Computed values

| Formula | Space group | Case | Functional | Result | observed |
|---|---|---|---|---|---|
| tetragonal BaSr2Ga | P4mm, No. 99 | - | PET-OMAD-S (machine-learned potential) | atomic volume 41 Å3/atom | - |
| VMo2TaS8 | Pmm2 | +4.5% shear strain between [010] and [100] | r²SCAN+rVV10+SOC | density of states within about 0.4 eV of the Fermi energy 0.464 states/eV per atom | - |
| tetragonal FeCoNi2 | P4/mmm, No. 123 | - | GGA-PBEsol | magnetization M 1.4 μB/atom | - |
| Mg4Cd3O7 | I4/mmm | - | GGA-PBEsol | electron effective mass 0.29 m_e | - |
| orthorhombic PbGeS2 | Amm2, No. 38 | - | SCAN+rVV10 | formation energy from the elements -0.4 eV/atom | - |
| tetragonal MnCo5Pt2 | I4/mmm, No. 139 | - | GGA-PBEsol | density of states within about 0.2 eV of the Fermi energy 1.262 states/eV per atom; near-EF spin polarization -23.62 %; maximum spin magnetic moment on a single atom 2.794 μ_B | - |
| β-TeO3 | - | -1.6% biaxial strain in the (10-10) plane | DFT-LDA | atomic volume 11 Å3/atom | unstrained TeO3 (R-3c): volume 11.35 Å³/atom (diffraction) |
| tetragonal Na3H2At | I4/mmm, No. 139 | -1% biaxial strain in the (001) plane | HISS+SOC | calculated min. direct gap 4.416 eV | - |
| tetragonal V5TaIr2 | P-4m2, No. 115 | - | DFT-LDA | density of states within about 0.2 eV of the Fermi energy 0.692 states/eV per atom | - |
| Ba2AlAu | Amm2 | on the lattice of Ba2MgAu | HSE | calculated band gap 0.0 eV | - |
| CaMgAu2 | P4/mmm | - | r²SCAN | density of states within about 0.2 eV of the Fermi energy 0.386 states/eV per atom; mean magnitude of the group velocity on the Fermi surface 8.652 10⁵ m/s | - |
| antifluorite Li2O | - | +2.4% uniaxial strain along [110] | PBEsol+D3 | calculated band gap 4.9 eV | unstrained Li2O (Fm-3m): band gap 8.0 eV (single crystal) |